Simulation summary

compound	space group	case	theory	remark	result	experiment
GeSbSe3	R-3	-0.5% uniaxial strain along [1-100]	r2SCAN+D3(BJ)	-	mean strain normal to the load axis 0.159 %	-
monoclinic Ge₂SnSi₅	Cm, no. 8	-	r2SCAN+rVV10	doubtful: it includes the strain energy of another functional's geometry	E_form 0.19 eV atom⁻¹	-
Lu4S4TeSe	C2/m	-	PET-MAD-S 1.6 (machine-learned potential)	-	volume per atom 26.8 Å^3/atom	-
Na2TaBiO6	Fm-3m	-	DFT (PBEsol)	-	electron effective mass 0.27 m_0	-
InAl2P2As	I-4m2	-	DFT (PBEsol)	-	E_form -0.40 eV atom⁻¹	-
rhombohedral PdSnSe₂	R-3m, no. 166	-	r2SCAN meta-GGA	-	E_form -0.32 eV atom⁻¹	-
tetragonal AgZn₂GaTe₄	I-42m, no. 121	-	r2SCAN0	-	calculated energy gap 2.64 eV	-
orthorhombic NbMo₂In₉	Fmmm, no. 69	-	WC	doubtful: it includes the strain energy of another functional's geometry	enthalpy of mixing ΔH_mix from the I4/mmm end members MoIn₃ and NbIn₃ 4.053 meV/atom	-
triclinic Ba₄As₅P₇	P1, no. 1	-	DFT (PBEsol)	-	volume per atom 25.7 Å^3/atom	-
tetragonal LiYS₂	P4/mmm, no. 123	-	PET-MAD-S 1.6 (machine-learned potential)	-	volume per atom 20.3 Å^3/atom	-
Rb3NaAuICl2	Pm	-	DFT (PBEsol)	doubtful	hole effective mass (harmonic mean over directions) 2.257 m_0	-
NaYS2	R-3m	-	PET-OMAD-S (machine-learned potential)	-	volume per atom 22.1 Å^3/atom	volume 22.49 Å³/atom (302 K, diffraction)
orthorhombic Sb₂O₂S	Pnnm, no. 58	-	r2SCAN meta-GGA	-	crystal density 5.869 g cm⁻³; average distance from each atom to its closest neighbor 2.164 Å; cell parameter a 4.192 Å; b 11.22 Å; c-axis length 3.702 Å; average of the 4 shortest interatomic distances from the Sb site 2.325 Å	-
L21 TaNi₂Al	-	-	DFT (PBEsol)	without LO-TO splitting	top zone-centre optical mode 303 cm^-1	-
rhombohedral InGaZnO₄	R3m, no. 160	uniaxial [1-100] strain of +0.75%	r2SCAN meta-GGA	without LO-TO splitting	top zone-centre optical mode 648 cm^-1	-
trigonal LuNi₂P₂	P-3m1, no. 164	-	PET-OMat-S (machine-learned potential)	-	volume per atom 15.3 Å^3/atom	-
chalcopyrite ZnSiP2	I-42d	-	DFT-LDA	-	calculated energy gap 1.25 eV	band gap 2.13 eV (chalcopyrite, 300 K, pseudodirect, undoped)
trigonal Cs₆OTeS	P3m1, no. 156	-	PBEsol+D3(BJ)	-	volume per atom 35.6 Å^3/atom	-
monoclinic NbVB₈	C2/m, no. 12	-	DFT (PBEsol)	without LO-TO splitting	top zone-centre optical mode 890 cm^-1	-
orthorhombic ScLa₂Al₂	Cmmm, no. 65	-	DFT (PBEsol)	-	bulk modulus 46 GPa	-
CsRbCaBrI3	Imm2	-	DFT (PBEsol)	-	electron effective mass 0.33 m_0	-
InHfF5	Imm2	on the lattice of InTiF5	DFT (PBEsol)	-	lowest optical phonon frequency at Γ (imaginary shown as negative) -82.75 cm^-1; average electronic part of the relative permittivity 2.713; orientationally averaged refractive index in the long-wavelength limit 1.647	-
Ru3Pd3Ge2Si	Amm2	-	MACE-MPA-0 (machine-learned potential)	doubtful: it relaxed to a cell whose proportions differ from the given one's by over 8%; without LO-TO splitting	top zone-centre optical mode 371 cm^-1	-
trigonal Cd₃Hg₃S₂Se₄	P3m1, no. 156	-	Stillinger-Weber (force field)	-	GH 26.72 GPa; Hill-averaged Young's modulus 69.21 GPa; C11 94.30 GPa; C12 39.27 GPa; C13 35.51 GPa; C33 98.17 GPa	-